Calculated properties

Compound  Symmetry  Theory  Mean atomic volume [Å³/atom]  experiment
Cd2SeCl2  I-4m2  r²SCAN+rVV10  27.2  -
SeBr2  Fdd2  r²SCAN+rVV10  31.2  -
LiMgH3  R3c, No. 161  r²SCAN  9.3  -
LaRu2Si2  I4/mmm, No. 139  r²SCAN  17.9  -
CuGaGeTe4  I-4  r²SCAN+rVV10  28.9  -
Zr3CN2  P-3m1  r²SCAN  12.4  -
Ca5SnSb2  I4/mcm, No. 140  r²SCAN+rVV10  29.9  -
Y10C4I11  C2/m  r²SCAN+rVV10  28.4  -
HgTh2N2  I4/mmm  PBE  21.9  -
cubic elpasolite Rb2NaLuF6  -  r²SCAN  16.8  -
CsCdScSe3  Cmcm, No. 63  r²SCAN+rVV10  29.2  -
KIBrCl  C2/m, No. 12  r²SCAN+rVV10  35.3  -
spinel Y2CdSe4  -  r²SCAN+rVV10  28.5  -
CaPt3As  P4/nmm, No. 129  r²SCAN  18.5  -
ZnAl3ZrN5  R3m, No. 160  r²SCAN+rVV10  11.1  -
Sr2AlSbO6  P4/mmm, No. 123  HSE06  11.8  -
KNbWO6  Ima2  HSE06  15.7  -
ThO2  P-3m1  HSE06  23.3  ThO2 (Fm-3m): volume 14.63 Å³/atom (diffraction)
N2S3O  Cc, No. 9  r²SCAN+D4  18.4  -
GaPSeS3  P21/c, No. 14  r²SCAN+rVV10  24.0  -
SrHg2Sn2  I4/mmm, No. 139  r²SCAN  28.5  -
YGaSe3  Cmc21  HSE06+D3  26.2  -
RhVSe4  P-42m  PBEsol  25.4  -
Ag2O  I41/amd, No. 141  r²SCAN  15.1  Ag2O (Pn-3m): volume 17.50 Å³/atom (diffraction)
CoMoN2  R3m, No. 160  r²SCAN  10.2  -
NaYCu2As2  P-3m1, No. 164  r²SCAN  19.4  -
scheelite-type ErVO4  -  r²SCAN  11.5  ErVO4 (I41/amd): volume 13.17 Å³/atom (diffraction)
Fe2RhPt  I4/mmm, No. 139  r²SCAN  13.5  -
Li3Ge  P63/mmc, No. 194  r²SCAN  17.0  -
Na2(ClO4)Cl  P4/nmm, No. 129  r²SCAN  16.0  -
Sr2RuRh3  R-3m, No. 166  PBEsol  18.5  -
Mg2RuGe  F-43m, No. 216  r²SCAN  15.5  -